Computed values

K₅PH₂ (space group #123) was studied in PBE+D3(BJ), where its lowest optical phonon at the zone centre (negative if imaginary) equals 55.82 cm⁻¹.
Within DFT-PBE, KCuH3 (space group I4/mcm) (-1.5% biaxial strain in the (001) plane) (remark: without LO-TO splitting) is found to have a highest zone-center phonon of 1528 cm⁻¹.
Within DFT (r2SCAN), Hg₂SSe (space group #160) is found to have a lowest optical phonon at the zone centre (negative if imaginary) of 19.00 cm⁻¹.
Within SevenNet-l3i5 (machine-learned potential), layered caesium antimony iodide (+1.6% biaxial strain in the (0001) plane) is found to have an energy relative to the unstrained cell of 0.739 meV/atom and a mean in-plane stress, positive in tension of 0.138 GPa.
Within TPSS, Ti₃CN₂ (space group #12) (C2/m order) (remark: doubtful: it includes the strain energy of another functional's geometry) is found to have an energy relative to the C2/c order of 1.379 meV/atom.
Within DFT-PBEsol, HfTi3O8 (space group C2/m) (+3.6% biaxial strain in the (001) plane) is found to have an energy relative to the unstrained cell of 27.74 meV/atom and a mean in-plane stress, positive in tension of 11.43 GPa.
Within PET-OMAD-S (machine-learned potential), Sn₆SSe₂Te₃ (space group #5) is found to have a volume of 28.3 Å³ per atom.
Within DFT-PBE, Ru₂SrBaO₆ (space group #44) is found to have a density of states within about 0.2 eV of the Fermi level of 0.349 states/eV per atom, a spin polarisation near the Fermi level of -43.65 % and a largest spin moment on one atom of 1.030 μB.
Within rigid-ion Morse (force field), ZnSnO3 (space group C2/m) (+1.5% uniaxial strain along [001]) is found to have an energy relative to the unstrained cell of 1.028 meV/atom and a uniaxial stress, positive in tension of 1.871 GPa.
Within hybrid DFT (HSE06), PtAs₂O₆ (space group #162) is found to have a theoretical band gap of 0.00 eV.
La3Ni2O7 (space group Cmcm) was studied in PBE+U, where its lattice constant a equals 20.24 Å, its lattice constant b equals 5.613 Å and its lattice constant c equals 5.469 Å. In experiments on it, a = 5.405, b = 5.454, c = 20.517 Å (2222 bilayer Ruddlesden-Popper polymorph, single crystal, 295 K, Amam setting, single-crystal X-ray diffraction, on the paper's own axes).
Within GLLB-SC, MgZnS10 (space group C2/m) (on the lattice of MgCdS10) is found to have an electron effective mass of 0.70 electron masses.
bismuth oxyselenide (Bi₂O₂Se) (space group #139) (at 3 GPa) was studied in DFT-PBEsol, where its electron effective mass equals 0.16 electron masses. In the lab, Bi2O2Se (body-centred tetragonal, I4/mmm) at ambient pressure shows an electron mass of 0.14 m_e (single crystal, in the basal plane, 10 K, ARPES).
fluorite-type cobalt disilicide (+0.8% biaxial strain in the (001) plane) was studied in DFT-PBEsol, where its volume equals 12.6 Å³ per atom. Measurements on unstrained CoSi2 (Fm-3m) find a volume of 12.87 Å³/atom (diffraction).
Al₂Ca (space group #139) was studied in DFT-PBEsol, where its formation energy equals -0.13 eV per atom. Experimentally, Al2Ca (Fd-3m) has a formation enthalpy of -100 kJ/mol.
Within WC, β-trigermanium tetranitride (+2.4% biaxial strain in the (0001) plane) is found to have an electron effective mass of 0.20 electron masses.
Within MACE-MPA-0 (machine-learned potential), MnP-type FeAs (space group Pnma) (+0.8% biaxial strain in the (001) plane) is found to have an energy relative to the unstrained cell of 1.307 meV/atom and a mean in-plane stress, positive in tension of 1.919 GPa.
Ru₂NbTa (space group #139) was studied in DFT-PBE, where its density of states within about 0.2 eV of the Fermi level equals 1.093 states/eV per atom and its mean Fermi velocity equals 4.076 10⁵ m/s.
potassium acid fluoride (KHF₂) (space group #140) was studied in DFT-PBE (remark: doubtful), where its hole mass (harmonic mean over directions) equals 4.656 m_e.
Within DFT-PBEsol, AlScLa₂O₆ (space group #87) is found to have a volume of 11.9 Å³ per atom.
Within DFT (LDA), rutile titanium(IV) oxide is found to have a hole mass (harmonic mean over directions) of 2.995 m_e. In experiments on TiO2 (anatase, I41/amd), the hole mass is 0.8 m_e.
Within DFT (LDA), NbLaBa₂O₆ (space group #225) is found to have a volume of 15.8 Å³ per atom. Measurements on NbLaBa2O6 (C2/m) find a volume of 15.61 Å³/atom (300 K, diffraction).
Within DFT (LDA), Au3AgIn (space group P3m1) is found to have a lattice constant a of 4.476 Å, a lattice constant c of 5.557 Å, a density of 14.01 g/cm³, a mean distance to the nearest neighbour of 2.703 Å, a shortest distance from Au to its first shell of neighbours of 2.676 Å and a longest distance from Au to its first shell of neighbours of 3.165 Å.
FeTiO₃ (space group #161) (+2.25% biaxial strain in the (0001) plane) was studied in DFT-PBEsol, where its strain normal to the (0001) plane equals -2.320 %.
Sc₂GeSiO₇ (space group #8) was studied in DFT-PBE (remark: doubtful: it includes the strain energy of another functional's geometry), where its formation energy equals -2.80 eV per atom.
Within PET-MAD-S 1.6 (machine-learned potential), SnSiO₄ (space group #65) is found to have a volume of 9.9 Å³ per atom.
Within DFT-PBEsol, Si₃C₂Ge (space group #44) (-3% biaxial strain in the (001) plane) is found to have a volume of 12.4 Å³ per atom.
CuLiO (space group #67) was studied in hybrid DFT (HSE06), where its theoretical band gap equals 2.30 eV.
Hg2BiCl (space group R3m) was studied in DFT (r2SCAN), where its density of states within about 0.2 eV of the Fermi level equals 0.185 states/eV per atom and its mean Fermi velocity equals 3.313 10⁵ m/s.
InPS₃ (space group #71) was studied in PET-OMat-S (machine-learned potential), where its formation energy equals -0.27 eV per atom.
Sn₃ZrS₈ (space group #166) (+3% biaxial strain in the (0001) plane) was studied in GLLB-SC, where its theoretical smallest direct gap equals 1.595 eV.
Within DFT-PBE, ZrSeTe (space group #187) is found to have a density of states within about 0.2 eV of the Fermi level of 0.419 states/eV per atom.